We ran r²SCAN+U on Ru$_2$NiSr$_3$O$_9$ in No. 164 and found that its mean atomic volume is 12.1 Å³ per atom.

When BiPd$_2$La in No. 194 is calculated with DFT-r2SCAN, the mean atomic volume is 23.0 Å³ per atom.

We ran DFT-r2SCAN on Tb$_2$Li$_3$SbS$_6$ in No. 12 and found that its mean atomic volume is 20.6 Å³ per atom.

We ran r²SCAN+U on NiMgTl$_2$F$_6$ in No. 225 and found that its mean atomic volume is 13.6 Å³ per atom.

We ran DFT-r2SCAN on CaLaMg14 in P-6m2 and found that its mean atomic volume is 25.2 Å³ per atom.

We ran DFT-r2SCAN on Fe2PdAu in P4/mmm and found that its mean atomic volume is 14.3 Å³ per atom.

We ran r²SCAN+rVV10 on TbRbS$_2$ in No. 166 and found that its mean atomic volume is 27.1 Å³ per atom. In experiments on it, the volume is 27.48 Å³/atom (293 K, diffraction).

We ran DFT-r2SCAN on BiZn$_3$Sr$_3$ in No. 176 and found that its mean atomic volume is 30.9 Å³ per atom.

When Cs2AmTe3O12 in R-3m is calculated with DFT-r2SCAN, the mean atomic volume is 16.3 Å³ per atom.

When Ba$_3$Ge$_2$Bi in No. 26 is calculated with DFT-r2SCAN, the mean atomic volume is 37.8 Å³ per atom.

We ran DFT-r2SCAN on ordered TaNiGe$_{0.5}$Si$_{0.5}$ in No. 26 and found that its mean atomic volume is 13.6 Å³ per atom.

We ran DFT-r2SCAN on Rh$_4$Cr in No. 87 and found that its mean atomic volume is 13.6 Å³ per atom.

We ran r²SCAN+U+rVV10 on RaFeBr4 in I4122 and found that its mean atomic volume is 39.2 Å³ per atom.

We ran DFT-r2SCAN on CoMgY$_2$ in No. 123 and found that its mean atomic volume is 24.0 Å³ per atom.

When NpOBr$_2$ in No. 8 is calculated with r²SCAN+rVV10, the mean atomic volume is 23.6 Å³ per atom.

When AuScTe2 in P21/c is calculated with r²SCAN+rVV10, the mean atomic volume is 28.4 Å³ per atom.

When La2Au3SnGe4 in P-4m2 is calculated with DFT-r2SCAN, the mean atomic volume is 22.1 Å³ per atom.

When CsRb2CeI8 in P2/m is calculated with r²SCAN+rVV10, the mean atomic volume is 43.9 Å³ per atom.

When Sr2Pt4Zn3Sb in P-4m2 is calculated with DFT-r2SCAN, the mean atomic volume is 20.3 Å³ per atom.

We ran DFT-r2SCAN on CuPd$_4$Fe$_3$ in No. 123 and found that its mean atomic volume is 13.6 Å³ per atom.

When Be$_8$Na$_5$KO$_{11}$ in No. 2 is calculated with DFT-r2SCAN, the mean atomic volume is 10.5 Å³ per atom.

When NiBa$_2$As$_3$ in No. 69 is calculated with r²SCAN+rVV10, the mean atomic volume is 26.3 Å³ per atom.

When HgAs$_2$S$_4$ in No. 12 is calculated with r²SCAN+rVV10, the mean atomic volume is 22.5 Å³ per atom.

When AcMoP$_2$O$_8$ in No. 147 is calculated with r²SCAN+U, the mean atomic volume is 13.2 Å³ per atom.